First-principles data

When Ga0.8Al0.2As (alloy, F-43m) is measured, the band gap is 1.7 eV (film, host layers of quantum well solar cell).
Task: estimate the PBE+D3(BJ) result for a (100) slab of ordered Ga0.8Al0.2As (space group Imm2, No. 44) (6.0 Å thick film).
Answer: computed bandgap energy 0.33 eV

Q: What does DFT (r2SCAN) give for Ga4PSb3 (space group Amm2)?
A: The computed bandgap energy is 0.00 eV.

Q: What does DFT (PBEsol) give for the (010) surface of Pt3TeSSe4 (space group Cm) (5.7 Å film)?
A: The computed bandgap energy is 0.00 eV.

Q: What does DFT (LDA) give for a (010) slab of Ta3CN2 (space group Amm2, No. 38) (13.7 Å thick film)?
A: The computed bandgap energy is 0.00 eV.

Q: What does DFT (PBE) give for a (0001) slab of MoSn2 (space group P6222, No. 180) (9.8 Å thick film)?
A: The computed bandgap energy is 0.00 eV.

Task: estimate the DFT (PBE) result for a (001) slab of η-AuSn4 (space group Ccce, No. 68) (6.7 Å thick film).
Answer: computed bandgap energy 0.00 eV

Task: estimate the HSE06@PBE result for a (11-20) slab of ordered Ga0.5Al0.5N (space group P3m1, No. 156) (6.3 Å thick film).
Answer: computed bandgap energy 3.39 eV

Measurements on bulk InS (Pnnm) find a band gap of 1.9 eV (single crystal, 300 K, optical measurements).
Q: What does vdW-DF-C09 give for a two-dimensional structure of InS (space group P63/mmc, No. 194) (1 layer thick)?
A: The computed bandgap energy is 2.03 eV.

Task: estimate the DFT (LDA) result for a (11-20) slab of ordered Cd0.5Zn0.5Te (space group P3m1, No. 156) (6.6 Å thick film).
Answer: computed bandgap energy 1.91 eV

Task: estimate the DFT (PBEsol) result for CaHF (space group F-43m, No. 216).
Answer: computed bandgap energy 4.50 eV

Q: What does DFT (PBEsol) give for a (100) slab of ScPdZn (space group Cmcm, No. 63) (6.4 Å thick film)?
A: The computed bandgap energy is 0.00 eV.

Task: estimate the HSE06@PBE result for a two-dimensional structure of ordered WS0.5Se1.5 (space group P2/m, No. 10) (1 layer thick).
Answer: computed bandgap energy 2.19 eV

Task: estimate the hybrid DFT (HSE06) result for Cd2TiSnO6 (space group R3).
Answer: computed bandgap energy 3.75 eV

Q: What does HSE06@PBE give for a sheet of CdBrI (space group P3m1) (2 layers)?
A: The computed bandgap energy is 3.07 eV.

Q: What does DFT (r2SCAN) give for LaYTaNbO8 (space group C2)?
A: The computed bandgap energy is 4.14 eV.

Task: estimate the HSE06@PBE result for ordered HfS0.75Se1.25 (space group Cm, No. 8).
Answer: computed bandgap energy 1.15 eV

When bulk MgO (rock-salt, Fm-3m) is measured, the band gap is 7.8 eV (approximate).
Q: What does DFT (PBEsol) give for a (11-20) slab of B4 MgO (9.9 Å thick film)?
A: The computed bandgap energy is 3.12 eV.

Q: What does GLLB-SC give for a (11-20) slab of ordered CdSe0.5Te0.5 (space group P3m1, No. 156) (11.1 Å thick film)?
A: The computed bandgap energy is 2.36 eV.

Q: What does HSE06@PBE give for a (0001) film of Al2O3 (about 13 Å thick, with In for the outermost Al)?
A: The computed bandgap energy is 3.61 eV.

Task: estimate the hybrid DFT (HSE06) result for a sheet of SnPt2S2Se4.
Answer: computed bandgap energy 2.45 eV

In experiments on bulk Sb2O3 (Pccn), the band gap is 3.32 eV (powder, UV-Vis diffuse reflectance).
Q: What does PBEsol+D3(BJ) give for a (001) slab of orthorhombic Sb2O3 (space group Pccn, No. 56) (8.1 Å thick film)?
A: The computed bandgap energy is 2.01 eV.

Q: What does DFT (PBEsol) give for a (100) slab of ordered Hf0.5Ti0.5Ge0.5Si1.5 (space group C2, No. 5) (4.3 Å thick film)?
A: The computed bandgap energy is 0.00 eV.

As measured, bulk LiNbO3 (R3c) has a band gap of 3.88 eV (UV absorption edge).
Q: What does HSE06@PBE give for the (11-20) surface of ferroelectric LiNbO3 (space group R3c) (10.3 Å film)?
A: The computed bandgap energy is 5.12 eV.

Task: estimate the DFT (PBEsol) result for a (11-20) slab of VTaC2 (space group R-3m, No. 166) (4.6 Å thick film).
Answer: computed bandgap energy 0.00 eV

Q: What does optB86b-vdW give for a (100) slab of TiTa (space group Cmmm, No. 65) (9.7 Å thick film)?
A: The computed bandgap energy is 0.00 eV.

Q: What does optB86b-vdW give for PbCdTe2 (space group R-3m)?
A: The computed bandgap energy is 0.00 eV.

Measurements on SrTiO3 (cubic perovskite, Pm-3m) find a band gap of 3.2 eV.
Q: What does DFT (PBE) give for SrTiO3 (space group P4mm, No. 99)?
A: The computed bandgap energy is 1.84 eV.

Task: estimate the DFT (PBE) result for a (11-20) slab of Si3Ge2Sn (space group P3m1, No. 156) (slab thickness 4.1 Å, H-passivated).
Answer: computed bandgap energy 2.04 eV

Q: What does DFT (LDA) give for a (010) slab of SnGeSiN4 (space group P21/m, No. 11) (6.2 Å thick film)?
A: The computed bandgap energy is 0.69 eV.

Q: What does DFT (PBEsol) give for a (100) slab of RuNi (space group C2/m, No. 12) (12.5 Å thick film)?
A: The computed bandgap energy is 0.00 eV.

Q: What does DFT (PBE) give for ordered Ge0.25Si0.75 (space group P2/m, No. 10)?
A: The computed bandgap energy is 0.25 eV.

Q: What does DFT (PBEsol) give for a (100) slab of In5Sb4Bi (space group Imm2, No. 44) (7.0 Å thick film) (remark: doubtful: the gap is so narrow that the bands may be crossed or inverted)?
A: The computed bandgap energy is 0.09 eV.